Sn4Ge in I4/m / hybrid DFT (HSE06) / volume 25.0 Å³/atom
BeAu2I3Br in Cm, #8 / DFT (PBEsol) / electron effective mass 0.23 m_e
GeSi9 in Imm2, #44, on the lattice of SnSi9 / hybrid DFT (HSE06) / calculated band gap 1.17 eV
fluorite-type lanthanum dihydride / DFT (PBEsol) / volume 14.6 Å³/atom [experiment: volume = 15.09 Å³/atom (diffraction)]
sodium disulfide in P-1, #2 / DFT (PBEsol) (remark: without LO-TO splitting) / highest zone-center phonon 446 cm-1 [experiment: NaS (P63/mmc): highest zone-centre phonon = 450 cm⁻¹ (powder, Raman)]
Ge2BiSbTe5 in Cm, #8 / DFT (r2SCAN) (remark: without LO-TO splitting) / highest zone-center phonon 177 cm-1
Ta4Mo in C2/m, #12 / PET-OMAD-S (machine-learned potential) / lowest optical phonon at the zone centre (negative if imaginary) 83.11 cm⁻¹
MgZnO2 in Pmmn, #59, +1% biaxial strain in the (100) plane / optB88-vdW / volume 10.0 Å³/atom